Calculated properties

compound, space group, system, method, result, observed
W3CrTa4N4, "I4mm, no. 107", +1.5% biaxial strain in the (001) plane, DFT-r2SCAN, strain perpendicular to the (001) plane -1.092 %, -
AgPt6Zr, "Cmmm, no. 65", P4/mmm order, EAM (force field), mean atomic volume 16.1 Å³ per atom, -
Sn2GePb, "I-42d, no. 122", "+1.5% uniaxial strain along [001], other dimensions held", DFT-r2SCAN, calculated bandgap 0.00 eV, -
manganese tetraboride (MnB4), "Immm, no. 71", +1% biaxial strain in the (001) plane, PBEsol+DMFT, calculated bandgap 0.00 eV, -
SnPtMn, "F-43m, no. 216", on the lattice of UPtSn, DFT-PBEsol, Debye temperature from elastic constants 186.5 K, -
SnAuZr6, "Pm-3, no. 200", -, WC, density of states N(E) averaged over approximately EF ± 0.2 eV 0.592 states/eV per atom, -
KRbBrI, "P4/mmm, no. 123", -, PET-OMat-S+D3(BJ) (machine-learned potential), C44 3.17 GPa; Poisson's ratio (Voigt–Reuss–Hill average) 0.291; longitudinal wave velocity of the polycrystalline aggregate 2.589 km/s; polycrystalline shear wave velocity 1.406 km/s; Debye temperature from elastic constants 133.9 K, -
CuSnO2, C2/m, "-4.5% biaxial strain in the (010) plane, other dimensions held", rVV10, maximum local spin moment 0.510 μ_B; E_strain 24.13 meV atom⁻¹; ⟨σ∥⟩ (tension positive) -5.353 GPa, -
SnSi3CGe3, P3m1, -, DFT-r2SCAN, length of lattice vector a 3.812 Å; cell length c 12.65 Å; D_calc 4.516 g/cm³; average nearest-neighbor distance 2.242 Å, -
ZnCu2GeTe4, "Ama2, no. 40", "+1.5% uniaxial strain along [010], other dimensions held", DFT-r2SCAN, E_strain 1.667 meV atom⁻¹; stress along the uniaxial loading direction (positive for tension) 1.378 GPa, -
dimolybdenum carbide (Mo2C), "Pnma, no. 62", -, DFT-PBEsol, length of lattice vector a 10.40 Å; lattice constant b 3.022 Å; cell length c 4.644 Å; D_calc 9.279 g/cm³; average nearest-neighbor distance 2.096 Å, "Mo2C (hexagonal, P63/mmc): density 9.12 g/cm³ (theoretical density)"
CdPt6Sc, "P4/mmm, no. 123", -, HSEsol, calculated bandgap 0.00 eV, -
Al4InP4As, "I-4, no. 82", -, PBEsol+D3(BJ), mean atomic volume 21.3 Å³ per atom, -
BiInS, "C2/m, no. 12", -, rev-vdW-DF2, formation energy per atom -0.36 eV/atom, -
C5BCl2MnO5, Fdd2, -, r²SCAN+D3(BJ), mean atomic volume 16.6 Å³ per atom, "volume 17.30 Å³/atom (173 K, diffraction)"
Tl2PdS2, Cmc21, on the lattice of K2PdS2, DFT-r2SCAN, average nearest-neighbor distance 2.672 Å; mean first-shell distance at the Tl site 3.547 Å, -